DFT results

Q: What does HSE06 with spin-orbit coupling give for Cs1 H3 Pd1 [#194]?
A: The energy gap Eg from HSE06 with spin-orbit interaction is 0.00 eV and the HSE06 topological band gap is 0.00 eV.

Q: What does r2SCAN with spin-orbit coupling give for I1 In1 Pb2 S2 [#156]?
A: The single-axis share of the spin texture at the conduction band minimum in r²SCAN is 64 %, the r2SCAN spin splitting at the conduction band minimum is 44 meV, the r2SCAN share of the spin texture along one axis near the VBM is 50 %, the r2SCAN spin splitting at the valence band maximum is 29 meV and the CBM Rashba splitting parameter calculated with r²SCAN is 1.09 eV Å.

Q: What does r2SCAN+rVV10 give for rocksalt CaSe [#225]?
A: The magnetic moment is 0.00 Bohr magnetons per atom.

Task: estimate the a learned potential, harmonic, on a structure that the potential relaxed and DFT didn't result for H1 K2 Nb1 O4 [#8].
Answer: minimum optical mode frequency at Γ from a machine-learning force field (MLFF, imaginary modes negative) -178 cm^-1, MLIP highest zone-center phonon frequency without the non-analytical correction 3878 cm^-1, lowest phonon frequency at cell-doubling wavevectors from a machine-learning potential (negative if imaginary) -177 cm^-1, MLIP minimum phonon frequency ω_min (negative if imaginary, otherwise 0) -178 cm^-1 and phonon ω_max (MLIP) 3879 cm^-1

Task: estimate the PBEsol result for Br1 La1 O1 [#129].
Answer: magnetic moment 0.00 Bohr magnetons per atom

Task: estimate the r²SCAN result for Li8 Tc1 [#148].
Answer: magnetic moment 0.00 Bohr magnetons per atom

Task: estimate the LDA result for Nb1 Pt1 Sn1 [#194].
Answer: formation energy from the elements -0.38 eV atom⁻¹

Q: What does r2SCAN with spin-orbit coupling give for TlAg2AlTe4 [I-4]?
A: The E_inv (r2SCAN, negative for inverted bands) is 0.32 eV.

Task: estimate the r2SCAN+rVV10 with independent particles and r2SCAN+rVV10's gap result for InOBr [Pmmn].
Answer: IPA optical dielectric constant 4.10, νd 15.4 and polarization-dependent absorption edge shift 0.27 eV

Q: What does an optimally tuned hybrid (PBE-based) give for K2 Se4 W1 [#62]?
A: The tuned amount of Fock exchange in the short range is 30.6 % and the Wannier function spread (tuning orbital) is 2.52 Å².

Q: What does r2SCAN+rVV10 give for CsCl3 [I4/mcm]?
A: The formation energy from the elements is -1.31 eV atom⁻¹.

Q: What does PBEsol, from the Fermi surface give for P2 Ru2 Y1 [#139]?
A: The average plasma frequency is 4.32 eV.

Task: estimate the r²SCAN result for Al2 Ca1 Zn2 [#139].
Answer: formation energy from the elements -0.34 eV atom⁻¹

Q: What does r²SCAN give for Ge1 Si1 Tc1 Y1 [#63]?
A: The formation energy from the elements is -0.66 eV atom⁻¹.

Task: estimate the PBE result for Ag5 Cd1 Pd2 [#139].
Answer: ρ 10.34 g/cc, energy above the convex hull of competing phases 3 meV atom⁻¹, cohesive energy 2.73 eV atom⁻¹ and DOS at EF 0.21 per eV per atom

Q: What does r²SCAN give for H6 In1 K1 Os1 [#216]?
A: The magnetic moment is 0.00 Bohr magnetons per atom.

Task: estimate the r²SCAN result for CaMo6S8 [R-3].
Answer: width of the hyperbolic energy window 0.00 eV, chroma C* 7, L* 73, a* value -2, b* 7 and minimum plasma frequency over polarization directions 1.51 eV

Task: estimate the HSE06 with spin-orbit coupling result for Ag1 Hg2 I1 Te2 [#44].
Answer: αR (VBM, HSE06) 0.54 eV Å, HSE06-calculated overall uniaxial share of spin polarisation at the conduction band edge 64 %, HSE06+SOC band gap indirectness (E_dir − Eg) 0.00 eV, overall proportion of VBM spin polarization along one axis from HSE06 98 % and ΔE_valley (VBM, HSE06) 0.000 meV

Task: estimate the HSE06 result for Sb2O3 [Pmn21].
Answer: computed min. direct gap 3.82 eV
In experiments on Sb2O3 (Pccn), the optical gap is 3.32 eV (taking the transition as direct, at an unstated temperature, by diffuse reflectance, on a powder).

Q: What does linear response in PBEsol give for Zr3InH [Pm-3m]?
A: The total EPC strength is 0.60.

Task: estimate the r²SCAN result for B1 Rh3 Th1 [#221].
Answer: formation energy from the elements -0.93 eV atom⁻¹

Q: What does r²SCAN give for Ag1 P1 Pd5 [#123]?
A: The ρ is 10.42 g/cc, the energy above the convex hull of competing phases is 0 meV atom⁻¹, the cohesive energy is 4.15 eV atom⁻¹ and the DOS at EF is 0.38 per eV per atom.

Q: What does linear response in PBEsol give for Al1 La2 Mg3 [#194]?
A: The total EPC strength is 1.03.

Task: estimate the r²SCAN result for Cu1 Mg6 Pb2 [#189].
Answer: magnetic moment 0.00 Bohr magnetons per atom